Formula, Symmetry, Case, Method, Remark, Result, experiment
HfZnO3, R32, "+2.25% uniaxial strain along [0001], other dimensions held", PBE+U, -, conduction-band effective mass 0.37 m_0, -
monoclinic ordered Si0.5Ge0.5O2, "P21, monoclinic", -, rSCAN, -, conduction-band effective mass 0.53 m_0, -
rhombohedral F2HLi, "R-3m, rhombohedral", -, DFT (PBEsol), -, "crystallographic density Dx 2.269 g/cc; mean distance to the closest neighbouring atom 1.361 Å; cell length a 2.976 Å; cell length c 13.15 Å; ⟨dNN⟩ (Li site, 6-fold coordination) 2.013 Å", "density 2.22 g/cm³, a = 3.003, c = 13.186 Å (CsCl2I type)"
SnWO5, Pm, -, rSCAN, doubtful, conduction-band effective mass 0.52 m_0, -
Zn2Pd3, Cmcm, on the lattice of Ti2Pd3, r2SCAN meta-GGA, -, "mean distance to the closest neighbouring atom 2.640 Å; ⟨dNN⟩ (Zn site, 12-fold coordination) 2.809 Å", -
cubic LiPt2, "Fd-3m, cubic", -, CHGNet 0.3.0 (machine-learned potential), -, V/N 17.2 Å³ per atom, volume 18.29 Å³/atom (diffraction)
3R-MoSSe, -, uniaxially strained by -1% along [11-20], MACE-MPA-0+D3(BJ) (machine-learned potential), -, energy difference ΔE with respect to the unstrained lattice 1.388 meV per atom; stress along the uniaxial loading direction (positive for tension) -2.396 GPa, -
monoclinic ordered Li2Si0.5Ge0.5O3, "Cm, monoclinic", uniaxially strained by -1.2% along [001], GLLB-SC, doubtful: the differences between the cells may be largely numerical noise or rounding, directionally averaged hole effective mass (harmonic mean) 3.068 m_0, -